Simulation summary

crystal; symmetry; case; experiment; method; remark; highest zone-center phonon [cm⁻¹]
Ti2WAu; Ama2; -; -; PET-OMAD-S (machine-learned potential); without LO-TO splitting; 313
SrCo2Sn2; I4/mmm; -; -; r2SCAN meta-GGA; without LO-TO splitting; 247
AgGa2SbTe2; I-4m2; on the lattice of AgGa2AsTe2; -; DFT-LDA; without LO-TO splitting; 247
K2MoOF5; I4mm; -; -; PET-OMat-S (machine-learned potential); without LO-TO splitting; 851
TiMo2Cr; P4/mmm; -; -; MACE-MPA-0 (machine-learned potential); without LO-TO splitting; 266
LiBaAlSb2; I-4m2; -; -; DFT (PBEsol); without LO-TO splitting; 341
Ca2Ga2Se5; P-3m1; -; -; PET-MAD-S 1.6+D3(BJ) (machine-learned potential); without LO-TO splitting; 340
rock-salt BaO; -; biaxially strained by -1.2% in the (001) plane; unstrained BaO (Fm-3m): highest zone-centre phonon = 146 cm⁻¹ (infrared TO mode); DFT (PBEsol); without LO-TO splitting; 112
Al2In2PAsSb2; Cm; -1% [100] uniaxial strain; -; r2SCAN meta-GGA; without LO-TO splitting; 357
SnGeSi6; Pmm2; pressure: 2 GPa; -; DFT (PBEsol); without LO-TO splitting; 490
scheelite-type CaWO4; -; +1.12% shear, axes [110] and [001]; unstrained CaWO4 (I41/a): highest zone-centre phonon = 911 cm⁻¹ (room-temperature Raman scattering); DFT (PBEsol); without LO-TO splitting; 906
Pb6S2Se3Te; C2/m; -; -; PET-OMat-S (machine-learned potential); without LO-TO splitting; 172
GaAl3As2Bi2; P3m1; fixed GaAl3As2Sb2 cell; -; PET-MAD-S 1.6 (machine-learned potential); without LO-TO splitting; 373
CaPtLi2; P4/mmm; fixed CaPtAu2 cell; -; rev-vdW-DF2; without LO-TO splitting; 416
PtAg3; Pm-3m; +2% axial strain along [001] at fixed cross-section; -; MACE-MPA-0 (machine-learned potential); without LO-TO splitting; 153
Mg6TiO8; Fm-3m; -1.5% [001] uniaxial strain; -; HSE06 hybrid DFT; without LO-TO splitting; 688
MnCo2Ga3; P4/mmm; biaxially strained by -3.6% in the (110) plane; -; r2SCAN meta-GGA; without LO-TO splitting; 288
α-As2Se3; -; +2.25% biaxial (010) strain at constant perpendicular cell length; -; r2SCAN+D3(BJ); without LO-TO splitting; 282
SrZrSe2; P63/mmc; -; -; SevenNet-l3i5 (machine-learned potential); without LO-TO splitting; 212
Ir2ZnAl; P4/mmm; -; -; vdW-DF3-opt2; without LO-TO splitting; 364
cassiterite (SnO2); -; biaxially strained by -1.2% in the (100) plane; unstrained SnO2 (rutile, P42/mnm): highest zone-centre phonon = 777 cm⁻¹ (single crystal, B2g mode); PET-OMat-S+D3(BJ) (machine-learned potential); without LO-TO splitting; 734
KZn2BO3Cl2; R32; -; -; HSE06 hybrid DFT; without LO-TO splitting; 1285
Ir2RhCu; I-4m2; -; -; SevenNet-0 (machine-learned potential); without LO-TO splitting; 201
LaFeGe3; I4mm; biaxially strained by -0.75% in the (001) plane; -; SevenNet-0 (machine-learned potential); without LO-TO splitting; 264